First-principles data

Crystal	Symmetry	System	Theory	Remark	Result	expt.
Ta2Y3La3O14	Pm	-	r2SCAN	doubtful	CBM effective mass 1.53 m_e	-
Li2Mo6P3Cl3	Pm	sheet, 1 layer	PET-MAD-S 1.6+D3(BJ) (machine-learned potential)	-	cleavage energy 0.43 J m⁻²	-
Pb3SnSeTe3	P4/mmm	-	SevenNet-0 (machine-learned potential)	-	GH 20.93 GPa; Young's modulus (Voigt–Reuss–Hill average) 53.44 GPa; second-order elastic constant C11 65.76 GPa; second-order elastic constant C12 40.96 GPa; second-order elastic constant C13 10.77 GPa; second-order elastic constant C33 102.1 GPa	-
ZrHfGe2O8	P422	-	LDA	doubtful	direction-averaged hole mass mh (harmonic mean) 3.848 m_e	-
PtZrSi	Pnma	-	MACE-MPA-0 (machine-learned potential)	-	V/N 16.6 Å^3/atom	volume 16.17 Å³/atom (295 K, diffraction)
HfGeSi4N8	Pm	-	LDA	-	CBM effective mass 0.85 m_e	-
LaThZn	Ima2	-	TPSS	doubtful: it includes the strain energy of another functional's geometry	formation energy -0.11 eV per atom	-
Zn3SSe2	Cmc21	(100) face, 11.7 Å thick	PBEsol	-	electron affinity 3.78 eV	-
PtMgO2	R-3m	-	MACE-MPA-0 (machine-learned potential)	-	GH 57.88 GPa; Young's modulus (Voigt–Reuss–Hill average) 148.6 GPa; second-order elastic constant C11 163.5 GPa; second-order elastic constant C12 72.63 GPa; second-order elastic constant C13 51.46 GPa; second-order elastic constant C33 416.8 GPa	-
NiTaSi2	Pmn21	(100) face, 4.1 Å thick	r2SCAN	-	WF 4.41 eV	-
alpha-germanium(II) sulfide	-	two-dimensional (2D) nanosheet, 2L	HSE06@PBE	-	electron affinity 3.18 eV	GeS (Pnma): electron affinity 4.11 eV (photoemission ionisation energy minus band gap)
GaNaSi2O6 clinopyroxene	-	Zn substitutional on Ga (ZnGa), on 1 of 4 sublattice sites	PBEsol	-	lattice constant a 9.653 Å; b lattice parameter 8.750 Å; cell parameter along the c axis 5.297 Å; average of the 6 shortest interatomic distances from the doping site 2.065 Å; ΔV_atom/V_atom 0.950 %	-
Hf2Zr2Te3Se3S2	-	sheet	PBEsol	-	electron affinity 5.03 eV	-
B2 ZnTi	-	(110) face, 4.4 Å thick	HSE06	-	WF 4.35 eV	-
CuSe	Pmmn	sheet, 1 layer	PBE+D3(BJ)	-	WF 4.87 eV	-
Al2In2PAs3	Cm	(010) face, 10.3 Å thick	PBEsol	-	electron affinity 4.37 eV	-